{"formula": "cubic W (tungsten)", "sg": "Fm3̄m, No. 225", "xc": "EAM (force field)", "volume [Å³ per atom]": 13.6, "lab value": "W (Im-3m): volume = 15.85 Å³/atom (298 K, diffraction)"}
{"formula": "trigonal InGa₂P₃", "sg": "P3m1, No. 156", "xc": "GGA-PBEsol", "calculated lowest direct bandgap [eV]": 0.603}
{"formula": "tetragonal LaBiScAlO₆", "sg": "P4/n, No. 85", "xc": "GGA-PBEsol", "remark": "doubtful", "directionally averaged hole effective mass (harmonic mean) [m0]": 1.206}
{"formula": "rhombohedral Sc₂MgO₄", "sg": "R3m, No. 160", "xc": "rigid-ion Morse (force field)", "lowest q = 0 optical phonon frequency ν_opt (minus sign if imaginary) [cm⁻¹]": 125.3}
{"formula": "trigonal Zr₃Ta₂", "sg": "P3m1, No. 156", "xc": "GGA-PBEsol", "calculated Eg [eV]": 0.00}
{"formula": "Rb2NaGdCl6", "sg": "Fm-3m", "xc": "PBE+U", "net spin moment [Bohr magnetons per atom]": 0.70}
{"formula": "monoclinic Al₃V₃N₈", "sg": "Pm, No. 6", "xc": "GGA-PBEsol", "unit cell dimension a [Å]": 7.481, "unit-cell edge length b [Å]": 3.176, "lattice constant c [Å]": 7.788, "volumetric mass density [g/cc]": 3.495, "average nearest-neighbor distance ⟨dNN⟩ [Å]": 1.802, "∠(a, c) of the conventional cell [deg]": 117.4}
{"formula": "trigonal Ag₂AuSn", "sg": "P3m1, No. 156", "xc": "WC", "remark": "doubtful: it includes the strain energy of another functional's geometry", "E_form [eV/atom]": 0.07}
{"formula": "Co2PtNi", "sg": "Cmmm", "xc": "GGA-PBE", "net spin moment [Bohr magnetons per atom]": 1.10}
{"formula": "tetragonal ZrVO₄", "sg": "P4̄m2, No. 115", "xc": "GGA-PBEsol", "volume [Å³ per atom]": 10.1}
{"formula": "MnP-type nickel monosilicide", "sg": "Pnma, No. 62", "case": "-0.5% [010] uniaxial strain", "xc": "GGA-PBE", "largest Ni–ligand distance in the first coordination shell [Å]": 2.698, "mean strain normal to the load axis [%]": 0.213}
{"formula": "rhombohedral SnZn₄S₅", "sg": "R3m, No. 160", "xc": "r²SCAN", "electron effective mass [m0]": 0.58}
{"formula": "sinoite (disilicon dinitride oxide)", "xc": "r²SCAN", "electron effective mass [m0]": 0.45}
{"formula": "hexagonal IrCuAl₆", "sg": "P6̄m2, No. 187", "case": "at 6 GPa", "xc": "optB88-vdW", "N(E) within ~0.2 eV of EF [states/eV per atom]": 0.315}
{"formula": "monoclinic HfSi₂Ge₃", "sg": "Cm, No. 8", "xc": "GGA-PBE", "remark": "without LO-TO splitting", "highest optical phonon frequency at Γ [cm⁻¹]": 387}
{"formula": "rhombohedral LiAsO₃ (lithium metaarsenate)", "sg": "R3̄c, No. 167", "xc": "MACE-MPA-0 (machine-learned potential)", "second-order elastic constant C44 [GPa]": 12.33, "VRH Poisson's ratio": 0.287, "longitudinal sound velocity vl (polycrystalline) [km/s]": 3.803, "polycrystalline shear wave velocity [km/s]": 2.077, "elastic-constant Debye temperature TD [K]": 303.8}
{"formula": "trigonal ordered GaP₀.₅Sb₀.₅", "sg": "P3m1, No. 156", "xc": "WC", "volume [Å³ per atom]": 24.3}
{"formula": "tetragonal ordered Ge₀.₅Sn₀.₅O", "sg": "P4mm, No. 99", "xc": "DFT-LDA", "volume [Å³ per atom]": 15.1}
{"formula": "rhombohedral MnNiC₂O₆", "sg": "R3̄, No. 148", "xc": "PET-OMat-S (machine-learned potential)", "Hill-averaged shear modulus GH [GPa]": 52.97, "Hill-averaged Young's modulus [GPa]": 136.8, "second-order elastic constant C11 [GPa]": 226.1, "second-order elastic constant C12 [GPa]": 80.62, "second-order elastic constant C13 [GPa]": 69.53, "second-order elastic constant C33 [GPa]": 131.4}
{"formula": "SrAg4BaO4", "sg": "C2", "xc": "r²SCAN+rVV10", "directionally averaged hole effective mass (harmonic mean) [m0]": 0.802}
{"formula": "yavapaiite-type BaMoP₂O₈", "case": "+1% [001] uniaxial strain", "xc": "DFT-LDA", "calculated Eg [eV]": 0.00}
{"formula": "monoclinic H₄MnO₂Cl₂", "sg": "C2/m, No. 12", "xc": "GGA-PBE", "net spin moment [Bohr magnetons per atom]": 0.56}
{"formula": "Li2TaSbO6", "sg": "R3", "xc": "PET-OMat-S (machine-learned potential)", "volume [Å³ per atom]": 10.7}
{"formula": "trigonal Mg₂Pt₂TlHgSi₂", "sg": "P3m1, No. 156", "xc": "GGA-PBE", "unit cell dimension a [Å]": 4.204, "lattice constant c [Å]": 21.74, "volumetric mass density [g/cc]": 8.983, "average nearest-neighbor distance ⟨dNN⟩ [Å]": 2.673, "minimum first-shell distance around Tl [Å]": 3.176, "largest Tl–ligand distance in the first coordination shell [Å]": 3.666}